When trigonal IrAgCu (P3m1) (on the lattice of CoAgCu) is calculated with PW91 (remark: doubtful), the mean Fermi velocity is 4.177 10⁵ m/s.

When monoclinic ordered Ta0.5Nb0.5VO5 (Pm) (+2.4% biaxial strain in the (100) plane, other dimensions held) is calculated with r²SCAN, the energy relative to the unstrained cell is 18.82 meV/atom and the mean in-plane stress, positive in tension is 8.999 GPa.

We ran PBE+D3(BJ) on monoclinic ordered SnS1.75Se0.25 (Cm) (-2% uniaxial strain along [001]) and found that its mean electron mass is 0.37 m_e.

When trigonal ordered Ta0.75Nb0.25Ni2 (P3m1) is calculated with PET-OMat-S (machine-learned potential), the shear modulus (Hill average) is 77.24 GPa, the Young's modulus (Hill average) is 206.8 GPa, the elastic constant C11 is 327.5 GPa, the elastic constant C12 is 156.3 GPa, the elastic constant C13 is 153.5 GPa and the elastic constant C33 is 344.2 GPa.

When TlGa2P3 (I-4m2) is calculated with HSE03, the calculated smallest direct gap is 0.957 eV.

We ran GGA-PBEsol on tetragonal CoNi4Si10 (I4/mmm) (+0.5% biaxial strain in the (001) plane) and found that its density of states within about 0.4 eV of the Fermi level is 0.233 states/eV per atom, its energy relative to the unstrained cell is 0.217 meV/atom and its mean in-plane stress, positive in tension is 0.848 GPa.

We ran vdW-DF-C09 on orthorhombic ordered In0.5Ga0.5Te (I222) and found that its volume is 29.6 Å³/atom.

When orthorhombic YLuZr2O7 (Imma) (on the lattice of LaLuZr2O7) is calculated with r²SCAN0, the calculated smallest direct gap is 5.337 eV.

We ran GGA-PBE on orthorhombic ordered Cd3Si0.5Ge0.5O (Imm2) and found that its density is 6.798 g/cm³, its mean distance to the nearest neighbour is 2.462 Å, its lattice constant a is 6.230 Å, its lattice constant b is 9.364 Å, its lattice constant c is 6.760 Å and its mean distance from the Cd site to its 2 nearest neighbours is 2.429 Å.

We ran MACE-MPA-0 (machine-learned potential) on rhombohedral MgCu4S5 (R3m) and found that its volume is 19.0 Å³/atom.

When hexagonal magnesium diboride (+1.5% uniaxial strain along [1-100]) is calculated with GGA-PBE, the lattice constant a is 3.109 Å, the lattice constant c is 3.510 Å, the density is 2.619 g/cm³, the mean distance to the nearest neighbour is 2.023 Å, the shortest distance from Mg to its first shell of neighbours is 2.497 Å and the longest distance from Mg to its first shell of neighbours is 2.521 Å. In the lab, unstrained MgB2 (AlB2 type, P6/mmm) shows a density of 2.55 g/cm³ (theoretical density). In the lab, unstrained MgB2 (hexagonal, P6/mmm) shows a = 3.086, c = 3.521 Å (powder, 300 K, diffraction).

When a sheet of NbSnS2Se2 is calculated with GGA-PBE, the mean distance to the nearest neighbour is 2.570 Å, the height between the outermost atoms is 3.231 Å, the lattice constant a is 3.598 Å, the lattice constant b is 6.685 Å and the mean distance from the Nb site to its 6 nearest neighbours is 2.538 Å.

We ran r²SCAN on TiNbN2 (P4/mmm) and found that its density of states within about 0.2 eV of the Fermi level is 0.432 states/eV per atom and its mean Fermi velocity is 8.168 10⁵ m/s.

When rhombohedral ordered Mg0.5Zn0.5O (R-3m) is calculated with GGA-PBEsol, the volume is 9.5 Å³/atom.

We ran GGA-PBEsol on tetragonal silicon disulfide and found that its volume is 21.7 Å³/atom. Experiment gives SiS2 (I-42d) a volume of 21.34 Å³/atom (diffraction).

When rhombohedral MgInAlO4 (R3m) is calculated with GGA-PBEsol, the lattice constant a is 3.285 Å, the lattice constant c is 25.17 Å, the density is 4.873 g/cm³, the mean distance to the nearest neighbour is 1.944 Å, the shortest distance from Mg to its first shell of neighbours is 1.961 Å and the longest distance from Mg to its first shell of neighbours is 1.989 Å.

When monoclinic SnZnSi2O6 (C2/c) (+2.25% biaxial strain in the (100) plane) is calculated with HSE06@PBE, the calculated band gap is 4.21 eV.

We ran PET-OMAD-S (machine-learned potential) on monoclinic ordered W0.375Mo0.625N (Cm) and found that its volume is 9.9 Å³/atom.

We ran GGA-PBE on WO3 (Im-3) (+1.8% shear strain between [001] and [110]) and found that its energy relative to the unstrained cell is 0.980 meV/atom and its shear stress is 1.227 GPa.

When trigonal TaCrN2 (P3m1) is calculated with GGA-PBE, the net moment is 0.34 μB/atom.

We ran PBE+D3(BJ) on trigonal ordered W0.5Mo0.5S0.5Se1.5 (P3m1) and found that its energy of formation is -0.71 eV/atom.

We ran PET-OMat-S (machine-learned potential) on MgZnSn2O6 (R3) (+2% biaxial strain in the (0001) plane) and found that its energy relative to the unstrained cell is 9.298 meV/atom and its mean in-plane stress, positive in tension is 6.181 GPa.

We ran MS2 on 2H-lead iodide (-2.4% biaxial strain in the (0001) plane) and found that its mean electron mass is 0.33 m_e.

We ran GGA-PBEsol on monoclinic CaZrNi4Ge4 (C2/m) (+0.5% biaxial strain in the (100) plane) and found that its longest distance from Ge to its first shell of neighbours is 2.462 Å and its strain normal to the (100) plane is -0.567 %.